Simulation summary

InAs3O9 (space group No. 166) / G0W0 with the Bethe-Salpeter equation (from r²SCAN) / computed optical bandgap at the G0W0/BSE level 4.47 eV / computed exciton binding energy included in the optical gap 0.34 eV
Cu2SiS3 (space group No. 5) / r²SCAN / V/N 17.4 Å3/atom
beta-tellurium(IV) oxide (space group No. 61) / HSE / computed smallest direct gap 3.33 eV [experiment: optical gap 3.7 eV (optical absorption)]
BiV4O8(AsO4)3 (space group No. 81) / r²SCAN+rVV10 / heat of formation -1.79 eV per atom
Ir8Pd3Hg3CdGa9(001) surface (space group No. 25) / r²SCAN / γ_surf 0.36 J/m2
Ti9In4C6 (space group No. 164) / r²SCAN / bulk modulus K 150 GPa
ordered KGa0.5Al0.5Se2(100) surface (space group No. 121) / r²SCAN / γ_surf 0.25 J/m2
KNaIn2F6 (space group Pc) / r²SCAN+rVV10 / total magnetic moment per atom 0.00 μ_B/atom
KTa14Si14N35 (space group P-6) / r²SCAN+rVV10 / V/N 12.1 Å3/atom
TlSr7Ag8SiO4(AsO4)7 (space group Cm) / r²SCANh / total magnetic moment per atom 0.00 μ_B/atom
CsPd3PtTe2 (space group No. 38) / r²SCAN / total magnetic moment per atom 0.00 μ_B/atom
Al4GeC4(010) surface (space group No. 58) / r²SCAN (remark: may be polar) / γ_surf 1.70 J/m2
ScHfN (space group No. 160) / DFT-LDA / heat of formation -1.53 eV per atom
ZnIn2SiAs4 (space group I-4) / HSE / computed smallest direct gap 1.05 eV
Na2MgSiTe4 (space group I-4), (101) surface / r²SCAN+rVV10 (remark: perhaps lowered by a distortion) / γ_surf 0.32 J/m2
Hf5Sn2B8 (space group No. 164) / r²SCAN / V/N 12.4 Å3/atom